VMnLiO4 (space group Pc, monoclinic) by r2SCAN+U => calculated minimum direct energy gap 2.98 eV
CsIO3 (space group Pmn21) by DFT-HSE06 => calculated minimum direct energy gap 4.23 eV; vs measured: CsIO3 (R3m): band gap = 4.2 eV (powder)
calcium tantalum oxynitride (CaTaO2N) (space group P212121, orthorhombic) by HSE06+D3 => calculated minimum direct energy gap 2.80 eV, density 7.44 g cm⁻³, energy relative to competing phases 15 meV atom⁻¹; vs measured: CaTaO2N (orthorhombic perovskite, Pnma): band gap = 2.4 eV (powder, diffuse reflectance)
SnLi2Na2O4 (space group Cmcm, orthorhombic) by DFT-r2SCAN => calculated minimum direct energy gap 3.09 eV
AgBa2LiP2 (space group P-6m2, hexagonal) by DFT-HSE06 => calculated minimum direct energy gap 1.37 eV, density 4.85 g cm⁻³, energy relative to competing phases 0 meV atom⁻¹
LaNaRb2As2 (space group Ibam, orthorhombic) by DFT-HSE06 => calculated minimum direct energy gap 1.64 eV
PtBrCl (space group Pmn21, orthorhombic) by DFT-HSE06 => calculated minimum direct energy gap 2.74 eV
bismuth(III) bromide (BiBr3) (space group P21/c, monoclinic) by DFT-HSE06 => calculated minimum direct energy gap 3.46 eV
MnAgLiBr4 (space group P2/m, monoclinic) by r2SCAN+U+rVV10 => calculated minimum direct energy gap 3.36 eV
AlKTe2 (space group Pna21, orthorhombic) by HSEsol => calculated minimum direct energy gap 3.22 eV, bandgap calculated with spin–orbit coupling (SOC) 2.96 eV, density 3.75 g cm⁻³, energy relative to competing phases 50 meV atom⁻¹
TlLi2SbF6 (space group R3, rhombohedral) by DFT-HSE06 => calculated minimum direct energy gap 5.06 eV
sodium yttrium bromide (Na3YBr6) (space group P21/c, monoclinic) by DFT-HSE06 => calculated minimum direct energy gap 5.54 eV
PtK2S (space group Cmcm, orthorhombic) by DFT-HSE06 => calculated minimum direct energy gap 0.35 eV
osmium diselenide (OsSe2) (space group Pnnm, orthorhombic) by HSE06+D3 => calculated minimum direct energy gap 1.47 eV, density 10.96 g cm⁻³
La2NCl3 (space group Ibam, orthorhombic) by DFT-HSE06 => calculated minimum direct energy gap 4.61 eV, density 4.45 g cm⁻³, energy relative to competing phases -93 meV atom⁻¹
AlMoCl6 (space group R-3) by r2SCAN+U+rVV10 => calculated minimum direct energy gap 3.92 eV
Pd2CuNa2O4 (space group Cm, monoclinic) by DFT-r2SCAN => calculated minimum direct energy gap 0.34 eV
CaKP (space group P4/nmm, tetragonal) by DFT-HSE06 => calculated minimum direct energy gap 2.61 eV, density 1.94 g cm⁻³, energy relative to competing phases -65 meV atom⁻¹
phosphorus nitride dichloride (PNCl2) (space group Pna21, orthorhombic) by DFT-HSE06 => calculated minimum direct energy gap 5.69 eV
CdCaNa2Sb2 (space group Pmc21, orthorhombic) by DFT-HSE06 => calculated minimum direct energy gap 1.02 eV
AuCuLa2Se4 (space group P21212, orthorhombic) by DFT-HSE06 => calculated minimum direct energy gap 1.75 eV
BiNaO2 (space group Cc, monoclinic) by HSE06+D3 => calculated minimum direct energy gap 2.27 eV, bandgap calculated with spin–orbit coupling (SOC) 1.99 eV, density 7.48 g cm⁻³, energy relative to competing phases 36 meV atom⁻¹
CrSr2SbO6 (space group C2/m, monoclinic) by DFT-r2SCAN => calculated minimum direct energy gap 1.70 eV
CdNa2O2 (space group C2, monoclinic) by DFT-HSE06 => calculated minimum direct energy gap 2.27 eV